Calculated properties

| compound | symmetry | case | functional | remark | result | observed |
|---|---|---|---|---|---|---|
| Ti$_2$ScKO$_6$ | Imm2 | - | HSE06 | - | mass per unit volume 4.157 g/cm3; mean nearest-neighbor separation 1.985 Å; lattice parameter a 5.502 Å; b-axis length 7.499 Å; unit-cell parameter c 5.340 Å; avg. NN distance at the Ti site (6 neighbors) 1.971 Å | - |
| PMCA SnZnCu$_2$Se$_4$ | - | - | r²SCAN | - | volume 23.1 A^3/atom | SnZnCu2Se4 (I-42m): volume 22.93 Å³/atom (diffraction) |
| Al$_3$NiHf$_2$ | R$\bar{3}$m | - | PET-OMat-S (machine-learned potential) | - | volume 16.3 A^3/atom | - |
| Pt$_3$Ti$_3$Ge$_2$C | I$\bar{4}$m2 | - | r²SCAN | - | E$_f$ -0.49 eV atom⁻¹ | - |
| Ga3PAs2 | Imm2 | - | rMS-RPBEl | - | volume 22.4 A^3/atom | - |
| Ga$_3$InN$_4$ | Amm2 | under biaxial strain of +2% in the (001) plane | GGA-PBEsol | - | volume 12.5 A^3/atom | - |
| InRb$_2$Br$_5$ | P4/mmm | - | optB88-vdW | doubtful | hole conductivity effective mass (directional harmonic mean) 1.098 m0 | - |
| Ir$_7$Fe | Fm$\bar{3}$m | pressurized to 20 GPa | GGA-PBEsol | not the ground state | softest optical mode frequency at q = 0 (negative if unstable) 100.3 1/cm | - |
| Ti$_2$ZrScP$_2$ | I4mm | - | r²SCAN | - | out-of-plane (c-axis) ρλ product 30.08 10⁻¹⁶ Ω m² | - |
| SrGeSe2 | Cm | - | HSE06 | - | avg. NN distance at the Ge site (6 neighbors) 3.085 Å | - |
| AlAgSiS$_4$ | I$\bar{4}$ | - | GGA-PBEsol | - | elastic stiffness c13 35.78 GPa; elastic stiffness c33 62.20 GPa; elastic stiffness c44 32.81 GPa; Poisson's ratio from the Hill-averaged bulk and shear moduli 0.266; longitudinal acoustic velocity (polycrystalline average) 4.695 km/s; transverse sound velocity v$_t$ of the polycrystalline aggregate 2.651 km/s | - |
| GeC | P4$_2$/mnm | lattice parameters set to SiC values | HSE06 | - | calculated bandgap 2.93 eV | - |
| ScGa2AlO6 | C2/m | - | HSE06 | - | E$_f$ -2.56 eV atom⁻¹ | - |
| InGa2Al | Pmmm | - | TM | - | electronic density of states near the Fermi level (within about 0.2 eV) 0.415 states/eV per atom; average band velocity magnitude at E$_F$ 10.23 10⁵ m/s | - |
| V$_2$O$_5$ | P$\bar{1}$ | - | HISS | doubtful: it relaxed to a cell whose proportions differ from the given one's by over 8% | volume 13.7 A^3/atom | V2O5 (Pmmn): volume 12.80 Å³/atom (292 K, diffraction) |
| ZnMgS$_2$ | Pna2$_1$ | - | AK13 | - | average ε$_∞$ 3.886; orientationally averaged refractive index in the long-wavelength limit 1.971 | - |
| RbPtO6I | P312 | +1.6% biaxial strain in the (11-20) plane | N12-SX | - | calculated minimum direct band gap 3.902 eV | - |
| CsErS2 | R-3m | - | GGA-PBEsol | - | softest optical mode frequency at q = 0 (negative if unstable) 56.54 1/cm | - |
| SO$_2$ | Aea2 | pressurized to 2 GPa | r2SCAN+D3(BJ) | without LO-TO splitting | highest-frequency Γ mode without LO–TO splitting 1314 1/cm | SO2 (Aea2) at ambient pressure: highest zone-centre phonon 1322 cm⁻¹ (infrared absorption) |
| RuNbTa$_2$ | Fm$\bar{3}$m | - | r²SCAN | - | volume 16.6 A^3/atom | - |
| Si2SnGe | Cc | -1% uniaxial strain along [001] | GFN1-xTB (tight binding) | - | volume 24.5 A^3/atom | - |
| Sn$_2$Cu$_2$ScCa | P$\bar{3}$m1 | - | GGA-PBEsol | - | elastic stiffness c33 76.34 GPa; elastic stiffness c44 34.25 GPa; Poisson's ratio from the Hill-averaged bulk and shear moduli 0.247; longitudinal acoustic velocity (polycrystalline average) 4.450 km/s; transverse sound velocity v$_t$ of the polycrystalline aggregate 2.580 km/s; θ$_D$ from the mean sound velocity 311.7 K | - |
| HfZrTa2V4Ge4 | I4mm | - | rSCAN | doubtful: it includes the strain energy of another functional's geometry | E$_f$ -0.59 eV atom⁻¹ | - |
| Sn$_2$CaSb | P4/mmm | under biaxial strain of -3% in the (001) plane | r²SCAN | - | lattice parameter a 4.501 Å; unit-cell parameter c 5.273 Å; mass per unit volume 6.206 g/cm3; mean nearest-neighbor separation 3.183 Å; minimum first-shell distance around Ca 3.183 Å; maximum first-shell Ca–neighbour separation r$_{max}$ 3.466 Å | - |